With EAM (force field), we obtain for Ag2Co (Fm-3m) a volume of 17.7 Å³ per atom. Calculations on Pt5Ge2Si3 (C2/m) with MACE-MPA-0 (machine-learned potential) yield a volume of 16.5 Å³ per atom. With r2SCAN meta-GGA, we obtain for SnLi2 (Fm-3m) a volume of 23.1 Å³ per atom. Calculations on Sn2Ni2ZrHf (R3m) (-2% uniaxial strain along [0001]) with PET-MAD-S 1.6+D3(BJ) (machine-learned potential) yield a volume of 18.4 Å³ per atom. Calculations on ferric oxide (Fe2O3) (R-3c) (+1% biaxial strain in the (10-10) plane) with rigid-ion Morse (force field) yield a volume of 9.6 Å³ per atom. In experiments on unstrained Fe2O3 (C2/c), the volume is 10.07 Å³/atom (293 K, diffraction). With GGA-PBEsol, we obtain for TaAg (Cmmm) a volume of 17.0 Å³ per atom. With GGA-PBE, we obtain for AlInAsSb (Pmm2) a volume of 29.7 Å³ per atom. With GFN1-xTB (tight binding), we obtain for GeSi2N4 (P21/m) (+1.6% uniaxial strain along [010]) a volume of 11.9 Å³ per atom. With GGA-PBEsol, we obtain for Fe3CoNi (R3m) a volume of 10.6 Å³ per atom. With GGA-PBE, we obtain for α-iron (at 2 GPa) a volume of 11.2 Å³ per atom. In the lab, Fe (Im-3m) at ambient pressure shows a volume of 11.64 Å³/atom (10 K, diffraction). Calculations on Eu2TeSe (R-3m) with GGA-PBE yield a volume of 31.4 Å³ per atom. Calculations on HgB2TiO6 (R-3) (+0.75% biaxial strain in the (0001) plane) with GGA-PBEsol yield a volume of 10.4 Å³ per atom. Calculations on 1T-hafnium diselenide (-2% biaxial strain in the (0001) plane) with r²SCAN+rVV10 yield a volume of 24.4 Å³ per atom. With AM05, we obtain for D03 GaFe3 a volume of 11.3 Å³ per atom. When GaFe3 (Pm-3m) is measured, the volume is 12.45 Å³/atom (diffraction). With SevenNet-0 (machine-learned potential), we obtain for TiCr2S4 (C2/m) (-2% uniaxial strain along [001]) a volume of 16.9 Å³ per atom. With revPBE, we obtain for AgAuRh2 (P2/m) a volume of 16.3 Å³ per atom. With EAM (force field), we obtain for Al6CuNi3Co2 (Cm) a volume of 13.3 Å³ per atom. Calculations on SbGa2AlN4 (P-42m) with GGA-PBEsol yield a volume of 12.8 Å³ per atom. Calculations on Ti2Sc2Se7 (C2/m) with GGA-PBEsol yield a volume of 26.4 Å³ per atom. With DFT-LDA, we obtain for boron arsenide (BAs) (P6_3/mmc) a volume of 17.5 Å³ per atom. Experimentally, BAs (F-43m) has a volume of 13.63 Å³/atom (diffraction). With r2SCAN meta-GGA, we obtain for simple cubic silicon (at 2.5 GPa) a volume of 15.8 Å³ per atom. In the lab, Si (Fd-3m) at ambient pressure shows a volume of 20.02 Å³/atom (300 K, diffraction). Calculations on Rh3Ge (Pm-3m) with PET-OMat-S (machine-learned potential) yield a volume of 14.2 Å³ per atom. With PBE+D3(BJ), we obtain for TaAlAs2I2 (Pm) (at 1 GPa) a volume of 24.8 Å³ per atom. Calculations on SnBaGe3O9 (P-6c2) (+3.6% biaxial strain in the (10-10) plane) with GGA-PBEsol yield a volume of 15.9 Å³ per atom. Experiment gives unstrained SnBaGe3O9 (P-6c2) a volume of 15.04 Å³/atom (diffraction).